Sr3Sn2O7 [Cmcm] by v2-sregTM -> theoretical largest Eg near the Fermi energy 2.823 eV, theoretical electronic gap between occupied and empty levels 2.823 eV
AgNaF4 [Fmmm] by MS2 -> theoretical largest Eg near the Fermi energy 3.816 eV, theoretical electronic gap between occupied and empty levels 1.976 eV
Al4TiGeO10 [Amm2] by DD-r2SCANH -> theoretical largest Eg near the Fermi energy 6.527 eV, theoretical electronic gap between occupied and empty levels 6.527 eV
wolframite-type WMgO4, substitutional Sc on the Mg site, on 1 of 4 sublattice sites by DFT (PBEsol) -> theoretical largest Eg near the Fermi energy 3.337 eV, theoretical electronic gap between occupied and empty levels 0.000 eV [expt.: undoped WMgO4 (wolframite, monoclinic, P2/c): band gap 4.06 eV]